formula & symmetry & system & experiment & method & remark & result \\
\hline
Ca$_{2}$Si & Fm-3m & uniaxial [001] strain of +4.5%, laterally clamped & unstrained Ca2Si (Pnma): band gap = 0.9 eV (298 K, from conductivity slope or optical absorption edge, not stated which) & M05 & - & calculated band-gap energy 1.59 eV \\
LaYO$_{2}$F$_{2}$ & P4mm & - & - & r2SCANh & - & calculated band-gap energy 5.59 eV \\
Ti$_{3}$Ni$_{3}$InGa$_{2}$ & Amm2 & - & - & r2SCAN meta-GGA & - & average distance between In and its 4 nearest neighbours 2.579 Å \\
ScZr$_{2}$N & Cmmm & - & - & r2SCAN meta-GGA & - & calculated density 5.485 g cm⁻³; mean distance to the closest neighbouring atom 2.242 Å; lattice parameter along the a axis 4.672 Å; b-axis lattice constant 9.607 Å; c-axis length 3.257 Å; average nearest-neighbor distance at the 2-coordinate Zr site 2.210 Å \\
MoN$_{2}$F$_{4}$ & P-1 & at a pressure of 1 GPa & - & N12-SX & - & net magnetization 0.29 Bohr magnetons per atom \\
cubic perovskite SrFeO$_{3}$ & - & uniaxial [001] strain of +1.5% & - & r2SCAN meta-GGA & - & lowest ω$_{opt}$(Γ) (< 0 if imaginary) 164.6 1/cm \\
HfTi$_{2}$N$_{2}$ & C2/m & - & - & PBEsol+DMFT & - & calculated band-gap energy 0.00 eV \\
hexagonal VSi$_{2}$ & - & [11-20]–[1-100] shear strain: +2.25% & unstrained VSi2 (P6222): band gap = 0 eV (a metal, no gap) & DFT-LDA & - & calculated band-gap energy 0.00 eV \\
NaInPbO$_{4}$ & I-4 & - & - & SevenNet-l3i5+D3(BJ) (machine-learned potential) & - & bulk modulus B$_{0}$ 30 GPa \\
MgZr$_{3}$ & I4/mmm & biaxially strained by +1.5% in the (001) plane & - & EAM (force field) & without LO-TO splitting & highest phonon wavenumber at q = 0 (without LO–TO splitting) 301 1/cm \\
ZnTe & P6$_{3}$mc & - & ZnTe (zinc blende, F-43m): highest zone-centre phonon = 177 cm⁻¹ (single crystal, 300 K, off-resonance Raman) & CHGNet 0.3.0+D3(BJ) (machine-learned potential) & without LO-TO splitting & highest phonon wavenumber at q = 0 (without LO–TO splitting) 164 1/cm \\
TaRu$_{2}$Pt & I-4m2 & - & - & DFT (PBEsol) & - & ΔE$_{f}$ -0.38 eV/atom \\
ZnI$_{2}$ & P-3m1 & - & - & rVV10 & - & volume per atom 32.7 Å^3/atom \\
TiNbO4 & I-4m2 & -1% uniaxial strain along [001] & - & DFT (PBEsol) & - & volume per atom 12.1 Å^3/atom \\
Cd$_{4}$SeTe$_{3}$ & Pm & - & - & TPSSh & - & calculated min. direct gap 1.252 eV \\
BaMo$_{2}$O$_{4}$ & Imma & - & - & DFT (PBEsol) & - & ΔE$_{f}$ -1.79 eV/atom \\
Ga4B2As3Sb3 & P3m1 & - & - & N12 & - & ΔE$_{f}$ 0.17 eV/atom \\
RuRh$_{3}$ & Pm-3m & - & - & PET-OMAD-S (machine-learned potential) & - & ΔE$_{f}$ 0.05 eV/atom \\
TeSe$_{2}$ & C2/m & biaxially strained by -4.5% in the (100) plane & - & rev-vdW-DF2 & - & elastic strain energy 29.75 meV atom⁻¹; mean in-plane stress (negative in compression) -3.598 GPa \\
Ca2Al2O5 & Fmmm & - & - & SevenNet-l3i5 (machine-learned potential) & - & isotropic shear modulus μ (Hill approximation) 65.28 GPa; polycrystalline Young's modulus (Hill) 167.0 GPa; ν$_{VRH}$ 0.279; longitudinal sound velocity v$_{l}$ (polycrystalline) 7.954 km/s; aggregate shear-wave velocity V$_{S}$ 4.402 km/s; θ$_{D}$ from the mean sound velocity 642.7 K \\
BaPt2B2C & I4/mmm & - & - & r2SCAN meta-GGA & - & ρλ along the c-axis 27.38 10⁻¹⁶ Ω m² \\
MgTlBi & F-43m & - & - & AM05+SOC & - & calculated band-gap energy 0.00 eV \\
K2NiF4-type Ca2SiO4 & I4/mmm & - & - & r2SCAN+D4 & - & static dielectric constant κ 14.5 \\
CdScAsSe & R3m & - & - & DFT-LDA & - & calculated band-gap energy 1.43 eV \\
Ti$_{6}$Sn$_{2}$O & Fm-3m & - & - & PET-OMat-S (machine-learned potential) & doubtful: the cell is unstable against strain in DFT & elastic stiffness constant C$_{11}$ 113.8 GPa; elastic stiffness constant C$_{12}$ 139.5 GPa; elastic stiffness constant C$_{44}$ 66.86 GPa \\
Mg$_{4}$ZnO$_{5}$ & R-3m & at a pressure of 3 GPa & - & DD-PBE0 & - & calculated band-gap energy 6.60 eV \\
KYSe2 & P-3m1 & - & - & r2SCAN meta-GGA & - & lowest ω$_{opt}$(Γ) (< 0 if imaginary) 83.06 1/cm; one-third of the trace of the high-frequency dielectric tensor 4.864; static refractive index n(0) averaged over directions 2.205; signed birefringence (n$_{ε}$ − n$_{ω}$) -0.279 \\
Ti3Pt3Ge2Si & P3m1 & - & - & r2SCAN meta-GGA & - & hole eff. mass (directional harmonic avg.) 0.642 mₑ \\
CdHgZn$_{2}$Te$_{4}$ & Cm & uniaxial [100] strain of -1% & - & DFT (PBEsol) & - & volume per atom 30.8 Å^3/atom \\
Sn$_{2}$GeSi & C2 & - & - & r2SCAN meta-GGA & - & lattice parameter along the a axis 8.589 Å; b-axis lattice constant 8.591 Å; c-axis length 7.336 Å; calculated density 5.074 g cm⁻³; mean distance to the closest neighbouring atom 2.507 Å; angle between the a and c axes of the conventional cell 125.2 degrees \\
BiGaS3 & P21/m & - & - & r2SCAN meta-GGA & - & electron effective mass 0.45 mₑ \\
Rb$_{2}$KInBr$_{4}$ & P2/m & uniaxial [001] strain of +2% & - & r2SCAN meta-GGA & - & longest In–neighbour distance in the first coordination sphere 3.365 Å; average transverse strain -0.739 % \\